Calculated properties

At the BLYP level, cubic K2SiF6 (space group Fm-3m) shows a volume of 16.1 Å³/atom. Measurements on it find a volume of 14.99 Å³/atom (diffraction).
According to PET-MAD-S 1.6 (machine-learned potential), Pt3Pd2Ga (space group C2/m) has a volume of 15.0 Å³/atom.
At the DFT-HSE06 level, Pb4Mg2Ge2SeS7 (space group Fmm2) shows a volume of 23.0 Å³/atom.
At the PET-OMAD-S (machine-learned potential) level, Hg2Zn3Se2S2Te (space group Pm) shows a volume of 24.6 Å³/atom.
According to r2SCAN+D3(BJ), Y3Pd2 (space group P4/mbm) has a volume of 23.7 Å³/atom.
According to r2SCAN+D3(BJ)-ATM, KGaPo2 (space group I4/mcm) has a volume of 34.0 Å³/atom.
At the vdW-DF3-opt1 level, GeScBiTe4 (space group I-4m2) shows a volume of 31.1 Å³/atom.
According to DFT-r2SCAN, Cs2K2SnGeF12 (space group C2) has a volume of 21.8 Å³/atom.
According to DFT-PBEsol, CdHgTe2 (space group Pnma) has a volume of 40.4 Å³/atom.
According to DFT-PBEsol, TiBi2 (space group Fddd) has a volume of 23.5 Å³/atom.
At the DFT-r2SCAN level, KTlCl2 (space group Fm-3m) shows a volume of 27.6 Å³/atom.
According to DFT-PBEsol, Mg4ZnIn5 (space group P4/mmm) has a volume of 21.9 Å³/atom.
According to DFT-PBEsol, Ni6InSn (space group P-6m2) has a volume of 12.4 Å³/atom.
At the DFT-r2SCAN level, SrHOBr (space group P63mc) shows a volume of 20.2 Å³/atom.
At the DFT-r2SCAN level, Cd5ZnTe6 (space group P31m) shows a volume of 34.1 Å³/atom.
At the SevenNet-l3i5 (machine-learned potential) level, CsCl-type LaIn (space group Pm-3m) shows a volume of 31.1 Å³/atom.
At the DFT-r2SCAN level, V7Pt (space group I4/mmm) shows a volume of 13.3 Å³/atom.
According to r2SCAN+D3(BJ), MgCd2S3 (space group Cmc21) has a volume of 24.1 Å³/atom.
According to r2SCAN+D3(BJ)-ATM, In7GaSe8 (space group Cm) has a volume of 29.1 Å³/atom.
At the PBEsol+D3(BJ) level, KMgSbCl6 (space group P312) (remark: doubtful: it relaxed to a cell whose proportions differ from the given one's by over 8%) shows a volume of 26.5 Å³/atom.
At the DFT-PBEsol level, Fe4Pt3Ni2 (space group C2/m) shows a volume of 12.5 Å³/atom.
According to DFT-r2SCAN, Pd14BiPbAs4 (space group Cmmm) has a volume of 17.0 Å³/atom.
At the DFT-PBEsol level, In3GaV4O16 (space group C2) shows a volume of 10.7 Å³/atom.
At the PET-OMat-S (machine-learned potential) level, Ni2C (space group I4/mcm) shows a volume of 8.7 Å³/atom.